crystal; symmetry; system; lab value; method; remark; ionization energy [eV]
As1 Ge5 P5 Si1; -; neutral As-on-P antisite (As_P) (site 3 of 5) in a sheet, supercell of 36 atoms; -; DFT-PBE; doubtful; 5.68
wurtzite indium antimonide (11-20) surface; -; film thickness 9.2 Å; InSb (F-43m): ionisation energy 4.77 eV (photothreshold); r2SCAN+D3(BJ); -; 4.98
CoCrS2Br2; Pmm2; sheet, 1 layer; -; DFT (r2SCAN); -; 6.35
InGaAs2; Cm; (010) surface, 6.2 Å film; -; DFT-PBEsol; -; 4.97
S3 Te1 W2; Pmn21; freestanding sheet, number of layers: 2; -; DFT (LDA); doubtful; 5.92
PbCl2-type thorium disulfide (001) surface; -; film thickness 8.6 Å; -; r2SCAN+D3(BJ); -; 7.00
Mo1 S4 W1; Pmmn; freestanding sheet, 1L; -; r2SCAN+rVV10; -; 6.02
wurtzite GaSb; P63mc; (10-10) surface, 15.2 Å film; GaSb (F-43m): ionisation energy 4.91 eV; DFT-PBE; -; 4.45
Ga1 Na1 Te2 (101) surface; I4/mcm; film thickness 10.4 Å; -; DFT (r2SCAN); -; 5.16
As6 Ga5 In1 (010) surface; Cm; film thickness 12.2 Å; -; DFT (LDA); -; 4.95
fluorite-type SrCl2; Fm-3m; (111) surface, 16.0 Å film; -; HSE06@PBE; -; 8.22
C1 Si5 (100) surface; I-4m2; d_slab = 3.6 Å, hydrogen termination; -; DFT-PBEsol; -; 4.31
SrCa2F6; P-3m1; (10-10) surface, 10.2 Å film; -; PW91; -; 6.90
PbSb2Te4; R-3m; sheet, 2 layers; -; rev-vdW-DF2; -; 4.96
Sn2GeSi; C2/m; (110) surface, 18.3 Å film, hydrogen-capped; -; DFT-PBE; -; 4.54
silicon carbide (100) surface; Ama2; film thickness 8.6 Å; SiC (phase not stated): ionisation energy 6.5 eV (approximate value); DFT (r2SCAN); -; 5.18
Pt1 Se4 Sn1; -; freestanding sheet; -; DFT-PBE; -; 5.39
Mo2 S3 Se1; Pm; freestanding sheet, 1L; -; r2SCAN+D3(BJ); doubtful; 6.19
PbSiGe2; P3m1; (11-20) surface, 8.3 Å film; -; DFT (r2SCAN); -; 4.80
Cd1 S1 Se1 Zn1 (11-20) surface; R3m; film thickness 8.0 Å; -; DFT-PBEsol; -; 5.85
orthorhombic tridymite (SiO2); C2221; (110) surface, 13.2 Å film; SiO2 (amorphous): ionisation energy 9.4 eV; DFT-PBE; -; 6.51
rutile TiO2; P42/mnm; (001) surface, 4.4 Å film; ionisation energy 7.36 eV (single crystal, (001) face, photoelectron spectroscopy); DFT-PBEsol; -; 5.39
InBP2; R3m; (11-20) surface, 7.3 Å film; -; DFT-PBE; -; 4.92
Br4 Cd3 F2 (100) surface; I4/mmm; film thickness 4.0 Å; -; DFT (LDA); -; 6.29